DFT-LDA run on LiC(100) surface [#71], 5.4 Å slab finished: computed energy band gap = 3.27 eV
GGA-PBE run on LaRu₂Si₂(101) surface [#139], 7.8 Å slab finished: mean distance to the closest neighbouring atom = 2.521 Å, height difference between the highest and lowest nuclei in the film = 6.561 Å, minimum nearest-neighbour distance = 2.336 Å
r2SCAN meta-GGA run on CdO [Fm-3m], (001) surface, 11.9 Å film finished: IP = 5.07 eV
r2SCAN+D3(BJ) run on ordered SnS₁.₅Se₀.₅ [#156], Sb_Se center, substituted fraction x = 1/4 (remark: doubtful: it includes the strain energy of another functional's geometry) finished: substitution energy = 1.93 eV
r2SCAN meta-GGA run on 4Hb-TaSe2 [P63/mmc] finished: electronic DOS in a window of about ±0.4 eV centered on the Fermi energy = 0.512 states/eV per atom
r2SCAN meta-GGA run on CoPdSi₂(001) surface [#4], 9.2 Å slab finished: computed energy band gap = 0.00 eV
PBEsol0 run on SnSi [F-43m] finished: computed maximum bandgap in the neighbourhood of the Fermi energy = 1.684 eV, computed occupied-unoccupied gap = 1.684 eV
AM05 run on Lu2YN3 [Immm], neutral Y-on-Lu antisite, 30-atom cell, from the pure elements (remark: doubtful: it includes the strain energy of another functional's geometry) finished: formation energy E_f = 0.30 eV
PBE+D3(BJ) run on SrCd₂Sb₂, slab cut parallel to the (112̄0) plane, thickness ≈ 9 Å finished: electron affinity (EA) = 3.30 eV
HSE06@PBE run on Ge₂Sb₂Se₅ [#164], freestanding sheet, 1-layer finished: computed smallest direct gap = 0.916 eV
GGA-PBE run on ordered CdSe₀.₂Te₀.₈ [#160] finished: computed smallest direct gap = 0.341 eV; vs experimental value: CdSe0.2Te0.8 (alloy, F-43m): band gap = 1.43 eV (photoluminescence)
GGA-PBEsol run on ScCu3In2O6 [C2/m], (010) surface, 9.8 Å film finished: mean distance to the closest neighbouring atom = 1.889 Å, height difference between the highest and lowest nuclei in the film = 8.100 Å, minimum nearest-neighbour distance = 1.802 Å
MACE-MPA-0 (machine-learned potential) run on PtNiGe₂(010) surface [#11], 5.4 Å slab finished: specific surface energy = 1.15 J/m2
r2SCAN+rVV10 run on Li2MgC2O6 [P-1] finished: electron band mass = 1.74 m0
HSE06@PBE run on wurtzite zinc selenide finished: computed energy band gap = 2.43 eV; vs experimental value: band gap = 2.8 eV (wurtzite)
HSE06 hybrid DFT run on tetragonal calcium titanate perovskite finished: computed energy band gap = 3.76 eV; vs experimental value: CaTiO3 (Pnma): band gap = 3.5 eV (powder)
DFT-LDA run on Hg₄TiGeSe₈ [#5], neutral V_Se center (site 3 of 4), pure-element reservoirs, 28-atom supercell finished: formation energy E_f = 1.63 eV
HSE06@PBE run on ordered Mg₀.₅Zn₀.₅Te [#160] finished: computed smallest direct gap = 2.186 eV
GGA-PBEsol run on ZrO2 [P42/nmc], (100) surface, 9.0 Å film finished: electron affinity (EA) = 2.13 eV; vs experimental value: ZrO2 (phase not stated): electron affinity = 2.4 eV
GGA-PBE run on ordered CdS₀.₅Se₀.₅ [#166], neutral Se_S center, periodic cell with 28 atoms finished: avg. 1NN radial relaxation around the defect (+ outward, − inward) = 0.066 Å, maximum atomic displacement in the host lattice = 0.069 Å
GGA-PBE run on Sr2CoReO6 [I4/m], Y substituting for Sr, 10% Y finished: net magnetic moment of the simulation cell (spin only) = 9 μB, max. atomic spin moment ms = 2.322 μB
rev-vdW-DF2 run on ordered W₀.₅Mo₀.₅S₁.₂₅Se₀.₇₅ [#6], neutral S_Mo center (next to 5 S and 1 Se), pure-element reservoirs, 24-atom supercell (remark: doubtful: it includes the strain energy of another functional's geometry) finished: formation energy E_f = 5.68 eV
DFT-LDA run on Mg3Zr3Tl2 [Amm2], Nb substituting for Zr (site 1 of 2), 8.33% Nb finished: electronic DOS in a window of about ±0.4 eV centered on the Fermi energy = 0.699 states/eV per atom
r2SCAN meta-GGA run on CoWP(001) surface [#62], 6.7 Å slab finished: specific surface energy = 2.59 J/m2
PET-MAD-S 1.6 (machine-learned potential) run on Zn4SiGe3N8 [P1] finished: E_form = -0.53 eV/atom
SCAN run on SnGeSe3S, sheet finished: electron affinity (EA) = 5.66 eV
GGA-PBEsol run on MnFe2Ni3 [P2/m], (001) surface, 18.2 Å film finished: electronic DOS in a window of about ±0.2 eV centered on the Fermi energy = 1.049 states/eV per atom, spin polarization near EF = 0.19 %, max. atomic spin moment ms = 2.821 μB
GGA-PBEsol run on Na5Cl3Br2 [C2/m] finished: isotropic shear modulus μ (Hill approximation) = 14.06 GPa, Hill-averaged Young's modulus = 35.43 GPa
GGA-PBE run on awaruite (Ni₃Fe), (111) surface, 8.1 Å slab finished: magnetic moment per atom = 1.18 Bohr magnetons per atom
GGA-PBE run on Hf₂SnS₃O₃, freestanding sheet (remark: doubtful: it includes the strain energy of another functional's geometry) finished: E_mix (reference: Hf₂SnS₆ and Hf₂SnO₆ sheets of the same type) = -28.85 meV per atom
r2SCAN meta-GGA run on CaH₂ (calcium hydride) [#136] finished: elastic constant C11 = 30.91 GPa, elastic constant C12 = 39.05 GPa, elastic constant C13 = 23.99 GPa, elastic constant C33 = 94.02 GPa, elastic constant C44 = 23.83 GPa
r2SCAN meta-GGA run on SrGaAl₂As [#156] finished: E_form = -0.51 eV/atom